Calculated properties

chromous orthosilicate in Fddd by PBE+U => magnetic moment per atom 0.00 μ_B/atom
Mn2PI in Cm, -3% uniaxial deformation along [100], cell otherwise fixed by DFT (PBE) => magnetic moment per atom 0.00 μ_B/atom
VPtSi in F-43m, fixed TaPtSi cell by DFT (PBE) => magnetic moment per atom 0.33 μ_B/atom
LiMn2AsO6 in Cmm2 by r2SCAN meta-GGA => magnetic moment per atom 0.60 μ_B/atom
Fe3IrPt3Ni5 in Pmmm by DFT (PBEsol) => magnetic moment per atom 1.14 μ_B/atom
IrRuCl6, 2D form, uniaxial strain of +2% parallel to the shortest primitive vector by PW91 => magnetic moment per atom 0.12 μ_B/atom
Ba6Y2Fe4O15 in C2 by r2SCAN meta-GGA => magnetic moment per atom 0.00 μ_B/atom
RbFe2S3 in Cmcm, +1.6% uniaxial deformation along [100], cell otherwise fixed by DFT (PBE) => magnetic moment per atom 0.17 μ_B/atom
NiRhCo2 in P3m1, fixed RuRhCo2 cell by vdW-DF-cx => magnetic moment per atom 1.17 μ_B/atom
CoO in I-4m2 by DFT-LDA => magnetic moment per atom 0.00 μ_B/atom
ferrous aluminate spinel, biaxially strained by +0.75% in the (001) plane by DFT (PBEsol) => magnetic moment per atom 0.00 μ_B/atom
RbCuMnS2 in I-4m2, biaxially strained by -4.5% in the (001) plane by DFT (PBEsol) => magnetic moment per atom 1.00 μ_B/atom
Fe4Ni in Fmmm by DFT-LDA => magnetic moment per atom 1.69 μ_B/atom [experiment: Fe0.8Ni0.2 (alloy): saturation moment per atom 2.22 μB]
MnFe7 in Cmmm, biaxially strained by -0.5% in the (010) plane by WC => magnetic moment per atom 1.98 μ_B/atom
SrCrI6O18 in R3 by r2SCAN meta-GGA => magnetic moment per atom 0.08 μ_B/atom
Co2NiCu2Al5 in P4mm, (001) biaxial strain, ε∥ = +1.5%, ε⊥ = 0 by DFT (PBEsol) => magnetic moment per atom 0.08 μ_B/atom
FeTaTe4 in P2/m by rev-vdW-DF2 => magnetic moment per atom 0.10 μ_B/atom
cubic double perovskite barium iron molybdenum oxide by MS2 => magnetic moment per atom 0.01 μ_B/atom [experiment: saturation moment per atom 0.3 μB (double perovskite, polycrystal, high-field value, low temperature, SQUID magnetometry)]
iron dichloride in C2/m by HSEsol (remark: not the ground state) => magnetic moment per atom 0.00 μ_B/atom [experiment: FeCl2 (R-3m): saturation moment per atom 1.467 μB (single crystal, in a saturating field, 4.2 K, saturation magnetisation above the metamagnetic transition)]
L10 NiFe in P4/mmm, P = 6 GPa by DFT (PBE) => magnetic moment per atom 1.61 μ_B/atom [experiment: Fe0.5Ni0.5 (alloy, Fm-3m) at ambient pressure: saturation moment per atom 1.56 μB (single crystal, 300 K, disordered, volume magnetization)]
sodium ferrite in C2/m, (001) biaxial strain, ε∥ = +2%, ε⊥ = 0 by AM05 => magnetic moment per atom 0.00 μ_B/atom [experiment: unstrained NaFeO2 (R-3m): saturation moment per atom 1.25 μB (in a saturating field, pulsed-field magnetization to 25 T)]
MnCoNi2 in F-43m by r2SCAN meta-GGA => magnetic moment per atom 1.68 μ_B/atom
Fe3CoPtNi in P4mm, biaxially strained by -0.5% in the (001) plane by DFT (PBEsol) => magnetic moment per atom 1.77 μ_B/atom
indium manganite in R3m by DFT (PBE) (remark: not the ground state) => magnetic moment per atom 0.80 μ_B/atom
DyCeFe2Si2 in P4mm, +1% biaxial strain in the (001) plane by DFT (PBEsol) => magnetic moment per atom 0.80 μ_B/atom
post-perovskite calcium iridate by optB88-vdW => magnetic moment per atom 0.09 μ_B/atom [experiment: saturation moment per atom 0.008 μB (polycrystal, 5 K, SQUID magnetometry)]
CrNbCN in R3m by optB88-vdW => magnetic moment per atom 0.46 μ_B/atom
L12 FeNi3 by DFT (PBEsol) => magnetic moment per atom 1.17 μ_B/atom [experiment: saturation moment per atom 1.22 μB (single crystal, 300 K, atomically ordered, volume magnetization)]
Li6Cr2O7 in P21/c by r2SCAN meta-GGA => magnetic moment per atom 0.00 μ_B/atom
IrCoNiAl3 in P3m1 by DFT-LDA => magnetic moment per atom 0.00 μ_B/atom
LiCr3Mn2O8 in R-3m by r2SCAN meta-GGA => magnetic moment per atom 1.21 μ_B/atom
InGaCuO4 in R3m, +2% uniaxial deformation along [0001], cell otherwise fixed by DFT (PBEsol) => magnetic moment per atom 0.14 μ_B/atom